Computed values

rhombohedral InGa$_{5}$P$_{6}$ [R3] by mBJ → electron effective mass m* 0.22 mₑ
Na3ReO4 [I-42m] by GGA-PBEsol (remark: doubtful: two programs disagree under PBEsol) → refractive index difference n$_{e}$ − n$_{o}$ -0.121
rhombohedral NaGeH$_{3}$ [R3m] by GGA-PBEsol → lowest q = 0 optical phonon frequency ν$_{opt}$ (minus sign if imaginary) -53.85 cm^-1
tetragonal K$_{4}$SeTe [P4/mmm] by mBJ → electron effective mass m* 0.44 mₑ
trigonal Zr$_{2}$MoSe$_{3}$Te$_{3}$ [P3m1] by rVV10 → crystallographic density D$_{x}$ 6.184 g cm⁻³, avg. NN distance r$_{NN}$ 2.765 angstrom, lattice parameter a 3.778 angstrom, c 19.51 angstrom, average Mo-site bond length (6 nearest neighbors) 2.803 angstrom
tetragonal La$_{5}$ScIn$_{2}$N$_{2}$ [I4/mmm] by HSE (remark: without LO-TO splitting) → maximum zone-center phonon frequency (no LO-TO splitting) 415 cm^-1
tetragonal Pd$_{2}$AlGa [P4/mmm] by r²SCAN (remark: without LO-TO splitting) → maximum zone-center phonon frequency (no LO-TO splitting) 250 cm^-1
Cd4S3Te [Cm] by N12 (remark: doubtful) → direction-averaged hole mass m$_{h}$ (harmonic mean) 0.299 mₑ
monoclinic La$_{6}$AsP$_{3}$ [Cm] by GGA-PBEsol → density of states N(E) averaged over approximately E$_{F}$ ± 0.4 eV 0.853 states/eV per atom, maximum phonon frequency at Γ (simulation cell) 267.9 cm^-1, energy relative to the composition-weighted average of La$_{3}$P$_{2}$ and La$_{3}$As$_{2}$ in their P$\bar{3}$m1 forms 1.610 meV per atom
tetragonal K$_{2}$Ca$_{2}$BiAs [P4mm], +0.75% (001) biaxial strain by DFT-LDA → V/N 34.8 Å³/atom
orthorhombic GeSi$_{2}$ [Imma], under 4 GPa pressure by r²SCAN → V/N 20.1 Å³/atom
tetragonal Sc$_{2}$CdSi$_{2}$ [P4/mbm] by GGA-PBEsol → theoretical band-gap energy 0.00 eV
tetragonal V$_{7}$Cr [P$\bar{4}$m2] by r²SCAN → crystallographic density D$_{x}$ 6.405 g cm⁻³, avg. NN distance r$_{NN}$ 2.420 angstrom, lattice parameter a 4.750 angstrom, c 4.695 angstrom, mean Cr–neighbor distance (12 nearest neighbors) 2.723 angstrom, mean V–neighbor distance (12 nearest neighbors) 2.695 angstrom
trigonal NbMoSeTe$_{3}$ [P3m1], +3% (0001) biaxial strain by optB86b-vdW (remark: doubtful: a missing or small moment may come from starting with too little spin, or none) → largest on-site spin moment 0.000 μB
monoclinic Sc$_{4}$N$_{2}$O$_{3}$ [C2/m] by r²SCAN → static relative permittivity 20.9
cubic TaRhNi$_{4}$ [F$\bar{4}$3m], -1.5% (001) biaxial strain by DFT-LDA → density of states N(E) averaged over approximately E$_{F}$ ± 0.2 eV 1.125 states/eV per atom
tetragonal BaSr$_{3}$Ni$_{4}$Si$_{4}$ [I4mm], under 1 GPa pressure by r²SCAN → relative volume change -3.479 %
scheelite CaWO$_{4}$, under 12 GPa pressure by GGA-PBEsol → lowest q = 0 optical phonon frequency ν$_{opt}$ (minus sign if imaginary) 70.70 cm^-1
tetragonal SnGeO$_{2}$ [P4mm], -1.5% (001) biaxial strain by rVV10 → theoretical E$_{g}$^dir 2.069 eV
KZrAsO5 [C2/c] by r2SCAN+D3(BJ)-ATM → electron effective mass m* 0.62 mₑ
orthorhombic RuPtO$_{4}$ [Cmmm], +1.2% (001) biaxial strain by MS1 → V/N 10.9 Å³/atom
trigonal W$_{3}$Se$_{4}$Te$_{2}$ [P$\bar{3}$m1], keeping the Zr$_{3}$Se$_{4}$Te$_{2}$ lattice by rVV10 (remark: without LO-TO splitting) → maximum zone-center phonon frequency (no LO-TO splitting) 185 cm^-1
orthorhombic K$_{2}$Li$_{4}$BiSb [Pmm2], ε_[001] = -2.25%, uniaxial by GGA-PBEsol → E(ε) − E(0) 0.518 meV per atom, uniaxial tensile stress (negative in compression) -0.276 GPa
wurtzite SiC, ε = +2.4% along [1$\bar{1}$00], all other strain components zero by DFT-LDA → theoretical band-gap energy 2.16 eV; vs experimental value: unstrained SiC (2H, P63mc): band gap 3.2 eV
monoclinic Rb$_{2}$TeBrCl$_{5}$ [Cm] by rev-vdW-DF2 (remark: doubtful: it includes the strain energy of another functional's geometry) → heat of formation -1.43 eV atom⁻¹
kesterite-type Cu2ZnGeS4, ε_biax = +3% in the (110) plane by mTASK → theoretical E$_{g}$^dir 1.486 eV; vs experimental value: unstrained Cu2ZnGeS4 (I-4): band gap 2.25 eV (single crystal, spectroscopic ellipsometry at room temperature)
monoclinic BiAlTe$_{3}$ [P2$_{1}$/m] by PET-OMAD-S (machine-learned potential) → heat of formation -0.28 eV atom⁻¹
orthorhombic Sc$_{2}$ZrTe$_{4}$ [Cmmm] by HSE → heat of formation -1.27 eV atom⁻¹
tetragonal Ba$_{2}$ZrTaO$_{6}$ [P4/mmm] by r²SCAN → lattice parameter a 5.869 angstrom, c 4.147 angstrom, crystallographic density D$_{x}$ 7.472 g cm⁻³, avg. NN distance r$_{NN}$ 2.218 angstrom
Cu2HgSiS4 [Pc] by r²SCAN → V/N 19.3 Å³/atom
tetragonal Ba$_{2}$ZnAgN [P4/mmm] by GGA-PBEsol → heat of formation -0.26 eV atom⁻¹
double perovskite Ba$_{2}$MgTeO$_{6}$ by r²SCAN → electron effective mass m* 0.37 mₑ